Crystal & Space group & System & Functional & Remark & Result & lab value \\
\hline
MnFe$_2$CoNi$_8$ & #47 & - & MACE-MPA-0 (machine-learned potential) & - & E$_f$ -0.10 eV atom⁻¹ & - \\
cubic perovskite KZnF$_3$ & #221 & - & r2SCAN+D4 & - & volume 13.2 Å³/atom & volume = 13.29 Å³/atom (diffraction) \\
BaCaTi$_2$O$_6$ & #225 & on the lattice of BaSrTi2O6 & DFT (PBEsol) & - & m$_e$* 0.55 m_0 & - \\
TiS$_2$ & #164 & +1.5% biaxial strain in the (0001) plane, other dimensions held & DFT-LDA & - & theoretical electronic band gap 0.00 eV & TiS2 (P-3m1): band gap = 0.3 eV (give or take 0.1, an indirect gap, at an unstated temperature, by angle-resolved photoemission, on a nearly stoichiometric sample) \\
GeTi2VO8 & Cmm2 & - & PET-OMat-S (machine-learned potential) & - & wavenumber of the lowest-lying optical phonon at the Brillouin zone centre (negative if imaginary) -122.0 cm^-1 & - \\
Ga3InO6 & Cm & - & PBE+D3(BJ) & doubtful: it includes the strain energy of another functional's geometry & E$_f$ -1.73 eV atom⁻¹ & - \\
NaCrO$_2$ & #12 & - & r2SCAN+rVV10 & - & total magnetic moment per atom 0.00 μB per atom & - \\
NiCd$_2$Al & #6 & - & MACE-MPA-0 (machine-learned potential) & - & E$_f$ -0.06 eV atom⁻¹ & - \\
ordered Sn$_{0.5}$Ge$_{0.5}$Se & - & two-dimensional structure, +2.4% biaxial strain in its plane & rev-vdW-DF2 & - & m$_e$* 0.25 m_0 & - \\
PbSnSSe & #25 & -2.25% biaxial strain in the (001) plane, other dimensions held & optB86b-vdW & - & strain energy 11.25 meV atom⁻¹; mean biaxial stress (tension positive) -3.017 GPa & - \\
ordered In$_{0.5}$Ga$_{0.5}$S & - & two-dimensional structure, on the lattice of InGaSe2 & DFT (PBEsol) & - & theoretical electronic band gap 1.23 eV & - \\
TiN & - & - & r2SCAN+rVV10 & - & bulk modulus K 302 GPa & bulk modulus = 277 GPa \\
TiNbC$_2$ & #123 & - & r2SCAN meta-GGA & - & Debye temperature from elastic wave velocities 855.3 K & - \\
WSbO$_5$ & #62 & - & DFT (PBE) & - & volume 17.5 Å³/atom & - \\
NbFe$_6$Pb$_6$ & #191 & - & SevenNet-0 (machine-learned potential) & - & E$_f$ 0.41 eV atom⁻¹ & - \\
Fe2Re & P63/mmc & - & SevenNet-l3i5 (machine-learned potential) & without LO-TO splitting & maximum zone-center phonon frequency (no LO-TO splitting) 425 cm^-1 & - \\
γ-Si$_3$N$_4$ & #227 & -1% biaxial strain in the (001) plane & DFT (PBE) & - & density 3.997 g/cm^3; ⟨d$_{NN}$⟩ 1.806 Å; shortest Si nearest-neighbour distance 1.778 Å; maximum first-shell bond length around silicon 1.898 Å; ε$_⊥$ (normal to the (001) plane) 0.716 % & unstrained Si3N4 (γ (cubic spinel), Fd-3m): density = 4.012 g/cm³ (polycrystal) \\
CdAuP$_3$ & #12 & -2% biaxial strain in the (010) plane & PBE+D3(BJ) & - & Fermi-level density of states 0.221 states/eV per atom & - \\
Cu$_2$InGaO$_4$ & #12 & at 7.5 GPa & DFT (PBEsol) & doubtful & hole conductivity effective mass (directional harmonic mean) 2.037 m_0 & - \\
ordered Hf$_{0.75}$Zr$_{0.25}$O$_2$ & #25 & +2.4% biaxial strain in the (100) plane & MACE-MPA-0 (machine-learned potential) & - & strain energy 8.491 meV atom⁻¹; mean biaxial stress (tension positive) 4.638 GPa & - \\
Ga$_3$AlP$_2$As$_2$ & #8 & - & DFT (PBE) & - & a-axis lattice constant 13.20 Å; lattice constant b 3.977 Å; c-axis lattice parameter 6.886 Å; density 4.179 g/cm^3; ⟨d$_{NN}$⟩ 2.413 Å; β angle of the conventional unit cell 100.0 deg & - \\
ScInSiGeO$_7$ & #1 & -2.4% biaxial strain in the (001) plane & DFT (PBEsol) & - & a-axis lattice constant 4.713 Å; lattice constant b 5.306 Å; c-axis lattice parameter 5.543 Å; density 4.723 g/cm^3; ⟨d$_{NN}$⟩ 1.748 Å; shortest In nearest-neighbour distance 2.098 Å & - \\
Sr$_2$RuO$_2$S$_2$ & #139 & +1.5% biaxial strain in the (110) plane & CHGNet 0.3.0 (machine-learned potential) & - & strain energy 2.740 meV atom⁻¹; mean biaxial stress (tension positive) 1.530 GPa & - \\
PtNi$_3$GeSi & #156 & - & DFT (PBEsol) & - & density of electronic states g(E) within roughly 0.4 eV on either side of the Fermi level 0.474 states/eV per atom & - \\
NiBr$_2$ & - & two-dimensional structure & HSE06 hybrid DFT & - & electron affinity 3.98 eV & - \\
ordered Si$_{0.5}$Ge$_{2.5}$P$_4$ & #6 & - & PET-OMat-S (machine-learned potential) & - & E$_f$ 0.19 eV atom⁻¹ & - \\
SrAl2TiO6 & Imm2 & -1% biaxial strain in the (010) plane & MACE-MPA-0 (machine-learned potential) & - & volume 10.3 Å³/atom & - \\
orthorhombic MgSiN$_2$ & - & +1% biaxial strain in the (010) plane & DFT-LDA & - & volume 10.6 Å³/atom & - \\
SnBeS$_2$ & #99 & - & rev-vdW-DF2 & - & volume 20.6 Å³/atom & - \\
CuIn$_2$Sn$_2$ & #15 & -0.5% biaxial strain in the (100) plane & DFT (PBEsol) & - & density of electronic states g(E) within roughly 0.2 eV on either side of the Fermi level 0.393 states/eV per atom; mean biaxial stress (tension positive) -0.558 GPa & - \\
LuGaO$_3$ & #156 & - & DFT (PBEsol) & doubtful & a-axis lattice constant 3.303 Å; c-axis lattice parameter 6.315 Å; ⟨d$_{NN}$⟩ 1.967 Å & - \\
GeScBiTe$_4$ & #67 & - & PET-OMat-S (machine-learned potential) & - & bulk modulus K 44 GPa & - \\